Computed values

Task: estimate the MACE-MPA-0 (machine-learned potential) result for Cd3HgSe2Te2 [Pmm2].
Answer: compression modulus 36 GPa

Q: What does HSE06@PBE give for HfPbSi2O8 [I-4m2]?
A: The calculated electronic band gap is 3.03 eV.

Experimentally, Li2S (Fm-3m) has a volume of 15.62 Å³/atom (diffraction).
Task: estimate the DFT (PBEsol) result for cubic Li2S.
Answer: cell volume per atom 15.1 Å³ per atom

Q: What does PBE+U give for Er3Mn2V3O14 [R-3m]?
A: The cell volume per atom is 11.3 Å³ per atom.

Task: estimate the DFT (LDA) result for Ga4N [P-43m] (on the lattice of Fe4N).
Answer: average nearest-neighbor distance 1.750 Å and mean distance between the Ga site and its first-shell neighbors 1.750 Å

Q: What does DFT (PBEsol) give for LaCuS2 [P21/c] (-2% uniaxial strain parallel to [010])?
A: The electron effective mass is 0.48 m_e.

Task: estimate the DFT (PBE) result for HgCaSTe [P4/mmm] (at 1.5 GPa) (remark: doubtful: the average over energy may be far from the value at the Fermi level itself, and can even change the other way).
Answer: DOS within ~0.2 eV of EF 0.175 states/eV per atom

Q: What does LAK give for LaLuTaNbO8 [P2] (under biaxial strain of -1% in the (010) plane)?
A: The electron effective mass is 2.98 m_e.